Vac_Si⁰ (site 6 of 9) in GeSi9 in #160 (in the germanium-rich limit, using a cell of 40 atoms) was studied in DFT-PBE (remark: doubtful: it includes the strain energy of another functional's geometry), where its formation energy E_f equals 3.07 eV.
rutile germanium dioxide was studied in LAK (remark: doubtful: it includes the strain energy of another functional's geometry), where its formation energy per atom equals -1.91 eV atom⁻¹. Experimentally, GeO2 (P42/mnm) has a formation enthalpy of -580.1 kJ/mol (298.15 K).
Within HSE06@PBE, Ga2AlN3(11-20) surface in #156 (film thickness 4.7 Å) is found to have an ionization potential (IP) of 6.34 eV.
Vac_O⁰ (site 2 of 2) in ScRuFe2O6 in #146 (40 atoms/cell) was studied in DFT-PBE (remark: doubtful), where its mean outward NN displacement Δr around the defect equals 0.063 angstrom and its maximum host-atom displacement Δr_max equals 0.186 angstrom.
Within DFT-PBE, Cr2CO(11-20) surface in #187 (film thickness 6.8 Å) (remark: doubtful) is found to have a mean distance to the closest neighbouring atom of 1.959 angstrom, a distance between the top and bottom atomic planes of the slab of 5.426 angstrom and a closest atom–atom distance of 1.916 angstrom.
In_Hg in SrHg in #221 (1 out of 16) was studied in WC (remark: doubtful: it includes the strain energy of another functional's geometry), where its substitutional energy equals -0.47 eV.
Within PBE+D3(BJ), Fe_Mo in molybdenite (molybdenum disulfide) in #194 ((0001)-oriented, in-plane biaxial strain of +1%, 1 of 8 sites doped) is found to have a total spin moment per cell of 2.006 μB and a largest local magnetic moment (spin contribution) of 1.788 μB.
Within PET-OMat-S (machine-learned potential), Ti3NbAl2C2(11-20) surface in #156 (film thickness 6.1 Å) is found to have a specific surface energy of 2.33 J m⁻².